Calculated properties

Heusler GaVMn₂ by PBE+D3 → lattice parameter a 5.753 Å [observed: a = 5.905 Å (polycrystal, X-ray diffraction)]
EuLiPSe₄ (Ama2) by PBE → μ_spin(Eu) 6.75 μB
rock-salt lithium chloride by r²SCAN → elastic constant C33 60.8 GPa, elastic constant C44 27.4 GPa, elastic constant C66 27.4 GPa [observed: C44 = 24.9 GPa (rock salt, single crystal)]
KOH (P21/c) by vdW-DF-cx → E_form -1.4 eV atom⁻¹ [observed: KOH (orthorhombic): formation enthalpy = -425 kJ/mol]
Pd2In3 (P-3m1) by r²SCAN+rVV10 → lattice parameter a 4.537 Å, c-axis lattice parameter 5.516 Å [observed: a = 4.535, c = 5.512 Å (D5_13)]
tetragonal AuCsCl₃ perovskite (I4/mmm) by PBE → lattice parameter a 7.630 Å, c-axis lattice parameter 11.302 Å [observed: a = 7.495, c = 10.88 Å (tetragonal distorted perovskite, powder X-ray diffraction)]
orthorhombic dipotassium sulfate by r²SCAN+rVV10 → highest zone-center phonon frequency with LO-TO splitting 1190 cm-1
iron diiodide (P3̄m1) by vdW-DF3-opt2 → lattice parameter a 3.950 Å, c-axis lattice parameter 6.593 Å [observed: a = 4.05, c = 6.76 Å (CdI2 type (C6))]
W₅B₂₁ (P6₃/m) by vdW-DF-cx → volume per atom 9 A^3/atom
half-Heusler HfNiSn (F-43m) by LAK → elastic constant C33 245 GPa, elastic constant C44 73.4 GPa, elastic constant C66 73.4 GPa
orthorhombic SrPbO3 (Pnma) by rVV10 → E_form -1.9 eV atom⁻¹ [observed: formation enthalpy = -949.4 kJ/mol (powder, 298.15 K, isoperibol solution calorimetry in 6M HCl)]
B20 manganese silicide (P2₁3) by r²SCAN → E_form -0.3 eV atom⁻¹ [observed: formation enthalpy = -58.8 kJ/mol (298 K)]
gadolinium ferrite (Pnma) by HSEsol → total (electronic + ionic) dielectric constant 26
perovskite rubidium trifluoromanganate (Pm3̄m) by revPBE → electronic contribution to the dielectric constant 2.53 [observed: electronic permittivity = 2.09 (single crystal, infrared reflectivity at room temperature)]
LiClO4 (Pnma) by r²SCAN → E_form -0.6 eV atom⁻¹ [observed: formation enthalpy = -382.2 kJ/mol (298 K)]
α-strontium by vdW-DF3-opt2 → lattice parameter a 5.918 Å [observed: a = 6.085 Å (α, cF4)]
tetragonal sodium tetrahydridoborate (P4₂/nmc) by r²SCAN → bulk modulus K 23 GPa [observed: bulk modulus = 22.2 GPa (tetragonal)]
molybdite (molybdic anhydride) by PBE+D3 (remark: D3 may have made this false) → E_form -1.9 eV atom⁻¹ [observed: formation enthalpy = -745.17 kJ/mol, or -1.9308 eV/atom (orthorhombic, 298.15 K, combustion calorimetry)]
Cd₄As₂Br₃ (Pa3̄) by MS2 → lattice parameter a 12.689 Å [observed: a = 12.625 Å (150 K, diffraction)]
MgO (Fm-3m) by SCAN → longitudinal acoustic velocity (vL) 9.94 km/s, S-wave velocity VS 6.18 km/s, Debye temp. 967 K [observed: longitudinal speed of sound = 9.57 km/s, transverse speed of sound = 6.05 km/s (periclase, 298 K, isotropic aggregate (VRH)), Debye temperature = 950 K (from elastic constants, approximate value)]
dilithium hexafluorozirconate (P3̄1m) by HSE06 (remark: the highest polar mode's) → zone-center transverse-optic mode frequency ωTO 491 cm-1
pyrochlore Ta₂Sn₂O₇ by optB88-vdW → E_form -2.5 eV atom⁻¹
Co3Al2Si3O12 (Ia-3d) by PBE0 → computed Eg (direct) 5.84 eV
YbAs (Fm-3m) by AM05 → lattice parameter a 5.702 Å [observed: a = 5.698 Å (NaCl type)]